First-principles data

According to MACE-MPA-0 (machine-learned potential), Nb5O15Ta (space group P1, no. 1) has a compression modulus of 85 GPa.
At the PBE level, the gamma''-FeN(110) surface (9.0 Å thick film) shows a density of electronic states g(E) within roughly 0.2 eV on either side of the Fermi level of 0.673 states/eV per atom.
At the PBE level, the CdPbSeTe(11-20) surface (space group R3m, no. 160) (6.5 Å thick film) shows a CBM depth below vacuum of 3.34 eV.
At the MACE-MPA-0 (machine-learned potential) level, the (11-20) surface of WMoN2 (space group P3m1) (5.8 Å film) shows a surface energy of 1.36 J/m^2.
According to r2SCAN, the CuSbSr(11-20) surface (space group P63/mmc, no. 194) (6.7 Å thick film) has an IP of 3.92 eV.
At the r²SCAN+rVV10 level, Ge3O16SiSn4 (space group Imm2, no. 44) shows an effective mass of electrons of 0.25 m0.
According to r2SCAN, chalcopyrite CuInSe2 (space group I-42d, no. 122) has a volume per atom of 24.6 A^3/atom. When it is measured, the volume is 24.30 Å³/atom (293 K, diffraction).
At the vdW-DF level, the AuLa(010) surface (space group Cmcm, no. 63) (11.4 Å thick film) shows a surface energy of 0.94 J/m^2.
According to rev-vdW-DF2, a sheet of Bi4GeSe8Sn (space group Cm, no. 8) (number of layers: 2) has a computed E_g of 0.00 eV.
According to GFN1-xTB (tight binding), Si-I has an isotropic shear modulus μ (Hill approximation) of 46.81 GPa, a VRH Young's modulus of 118.4 GPa, a single-crystal elastic constant C11 of 129.1 GPa, a single-crystal elastic constant C12 of 61.48 GPa, a single-crystal elastic constant C44 of 58.22 GPa and a Voigt-Reuss-Hill Poisson ratio ν_VRH of 0.265. In the lab, it shows a shear modulus of 65.97 GPa (298 K, quasi-isotropic), a Young's modulus of 160 GPa (roughly), a C11 of 167.4 GPa (diamond structure, elastic wave velocity), a C12 of 64 GPa (single crystal, 300 K), a C44 of 79.5 GPa (diamond cubic, single crystal, 300 K, picosecond acoustics phonon imaging) and a Poisson's ratio of 0.28 (diamond cubic, 300 K, (100) orientation).
According to rev-vdW-DF2, LiSb (space group P4/mmm, no. 123) (remark: doubtful) has a density of electronic states g(E) within roughly 0.4 eV on either side of the Fermi level of 0.363 states/eV per atom.
According to PBEsol, the CuLiS(101) surface (space group P42/mmc, no. 131) (12.7 Å thick film) has a mean nearest-neighbor separation of 2.311 angstrom, a film thickness (nucleus to nucleus) of 11.26 angstrom and a shortest nearest-neighbor distance of 2.215 angstrom.
At the r2SCAN level, a neutral H interstitial in wurtzite AlN (48-atom supercell, N-rich conditions) (remark: doubtful: it includes the strain energy of another functional's geometry) shows an E_form of 2.96 eV.
At the r2SCAN level, a neutral I vacancy defect (11-fold site) in BaI2 (space group P31m, no. 157) (27-atom host supercell) shows an average nearest-neighbor outward relaxation at the defect site of -0.024 angstrom and a maximum host-atom displacement Δr_max of 0.183 angstrom.
According to PBE0@PBE, the (010) surface of MgSn2O3 (space group P21/m) (6.0 Å film) has an IP of 5.58 eV.
According to PBE, the Ruddlesden–Popper CdCl4Cs2(100) surface (8.1 Å thick film) has a computed E_g of 3.03 eV. When CdCl4Cs2 (Ruddlesden-Popper n=1, I4/mmm) is measured, the optical gap is 4.91 eV (nanostructure, 11 nm, diffuse reflectance UV-vis).